Simulation summary

formula  symmetry  case  theory  result  experiment
HgCdO2  C2/m  -  r²SCANh  net moment 0.00 μB/atom  -
Cs3MnCl5  I4/mcm  -  r²SCAN+U+rVV10  bulk modulus 16 GPa  -
Fe2Co2Al  I4/mmm  (110) facet  RPBE  adsorption energy of H by RPBE -0.41 eV; adsorption energy of OH by RPBE -0.39 eV; adsorption energy of H less that of OH by RPBE -0.02 eV  -
Ni5AsSe2  I4/mmm  -  r²SCAN+rVV10  volume 14.4 Å³/atom  -
stannite Cu2HgSnSe4  I-42m  H in an interstitial position  the study of a defect (r²SCAN, against HSE06's band edges)  defect's formation energy in mid-gap, under the growth that favours it 1.21 eV  -
Zr6ZnN  P-1  -  r²SCAN  density 6.59 g/cm³; energy above competing phases 113 meV/atom; cohesive energy 5.57 eV/atom; states at Fermi level 0.78 per eV per atom  -
MgGeP2  I-42d  -  derived from HSE06, and from the study of doping limits (r²SCAN+rVV10, against HSE06's band edges)  span between the two doping limits 1.53 eV  -
monoclinic perovskite BiScO3  -  Co in an interstitial position  r²SCAN, against HSE06's band edges  defect's donor level, below the conduction-band bottom 0.77 eV; defect's acceptor level, above the valence-band top 3.32 eV; defect's deepest level, from the nearer band edge 1.62 eV  -
orthorhombic RuTe2  -  H in an interstitial position  the study of a defect (r²SCAN, against HSE06's band edges)  defect's formation energy in mid-gap, under the growth that favours it 1.69 eV  -
Ba2La2O5  Pbam  -  r²SCAN  energy of formation -3.23 eV/atom  -
TiSn2O4  P42/mbc  -  HSEsol  calculated band gap 1.88 eV  band gap 1.5 eV (powder, surface photovoltage spectroscopy)
Li9SrPd3  C2/m  neutral missing Sr atom, strontium-rich environment  r²SCAN+rVV10  defect formation energy 1.06 eV  -
SnTa2O6  Pnma  -  an optimally tuned hybrid (PBE-based)  tuned share of exact exchange at short range 44.6 %; spread of the Wannier function that it's tuned on 2.05 Å²  -
TiOF  P21/c  -  GGA-PBEsol  bulk modulus 152 GPa  -
Gd  R-3m  (10-11) facet  r²SCAN  surface energy 0.90 J/m2  -
CuBi3  R-3m  -  r²SCAN+rVV10  net moment 0.00 μB/atom  -
Cr7IrN16  Amm2  -  r²SCAN  density 6.45 g/cm³; energy above competing phases 361 meV/atom; cohesive energy 4.65 eV/atom; states at Fermi level 0.32 per eV per atom  -
Na2HgSnS4  I-4  -  r²SCAN+rVV10  energy of formation -0.79 eV/atom  -
Na2Ga4O7  P-31m  -  r²SCAN+rVV10  net moment 0.00 μB/atom  -
Na2Cu2ThS4  C2/m  -  HSE06  calculated least direct gap 1.85 eV  -
Ba2CaO3  P-3m1  interstitial B  r²SCAN  volume that one added B atom takes up 10.8 Å³; change of the cell's net moment with one B atom added 0.00 μB  -
rocksalt CaS  -  -  r²SCAN  calculated band gap 2.80 eV  band gap 4.4 eV
La3YO6  Ia-3  -  HSE06  calculated least direct gap 4.77 eV; calculated band gap with spin-orbit coupling 4.51 eV  -
SrAu2P4  Fddd  -  r²SCAN  shear modulus 15 GPa; Young's modulus 40 GPa  -
Nb2RuB2  P4/mnc  -  GGA-PBEsol  bulk modulus 290 GPa  -
Y12Cu5In  Immm  (100) facet  r²SCAN  work function 2.95 eV  -
Sr2Ir3O8  R-3m  -  HSE06  energy of formation -1.47 eV/atom  -
SrLaTa2O3N3  P1  -  HSE06  calculated band gap 2.06 eV  -
CuBe2AlTe4  I-42m  -  r²SCAN+rVV10  shear modulus 34 GPa; Young's modulus 85 GPa  -
Magnéli phase Ti8O15  -  -  r²SCAN  calculated band gap 0.00 eV  -
Y4IrSi3  Pmm2  neutral Y vacancy, Y-rich  r²SCAN  defect formation energy 3.31 eV  -
MgNi6Si4  P-6m2  (10-11) surface  the study of adsorption in the RPA (on RPBE's orbitals and structures)  energy of CO on one atom less that at its best other site, in the RPA -0.13 eV  -